When In6NP5 (Pmm2) is calculated with PET-OMat-S (machine-learned potential), the Voigt–Reuss–Hill shear modulus is 32.53 GPa, the polycrystalline Young's modulus (Hill) is 83.35 GPa, the Hill-averaged Poisson ratio is 0.281, the empirically estimated Vickers hardness is 4.913 GPa, the speed of sound (longitudinal, polycrystalline) is 4.689 km s⁻¹ and the shear sound speed (polycrystalline) is 2.588 km s⁻¹.

We ran OFR2 on RhNiP (F-43m) (at the lattice parameters of CuNiP) and found that its magnetic moment is 0.00 Bohr magnetons per atom.

When 3R-MoS2 (R3m) (+1.5% uniaxial strain along [11-20]) is calculated with rev-vdW-DF2, the frequency of the lowest Γ-point optical mode (negative values denote imaginary frequencies) is 278.6 cm⁻¹.

We ran optB88-vdW on Sr2ScNbO6 (Fm-3m) and found that its average volume per atom is 13.5 Å3/atom.

We ran HISS on Mg3ZnO2S2 (Pmm2) and found that its calculated bandgap is 3.51 eV.

When NaO3 (P21) (P = 20 GPa) is calculated with PBEsol (remark: doubtful: the cell's symmetry or starting geometry may have kept it from a lower structure), the frequency of the lowest Γ-point optical mode (negative values denote imaginary frequencies) is 77.80 cm⁻¹.

When ZnSc2In (Cmcm) is calculated with HSE06, the calculated bandgap is 0.00 eV.

When MoRu4Co (R3) is calculated with BEEF-vdW, the electronic DOS in a window of about ±0.2 eV centered on the Fermi energy is 1.292 states/eV per atom.

When CuCd2InSe4 (Cm) is calculated with HSE06, the calculated minimum direct energy gap is 0.713 eV. Measurements on CuCd2InSe4 (alloy, F-43m) find a band gap of 1.05 eV.

We ran r2SCAN+D3(BJ) on LaAg2Au2In (Imm2) (remark: doubtful: it includes the strain energy of another functional's geometry) and found that its mixing energy relative to LaAg4In and LaAu4In in the F-43m structure is -33.22 meV per atom.

We ran r2SCAN+D3(BJ) on RbAlPH (P63mc) and found that its calculated bandgap is 2.53 eV.

When Mo2Ga (I4/mmm) is calculated with PBEsol, the E_form is -0.10 eV per atom.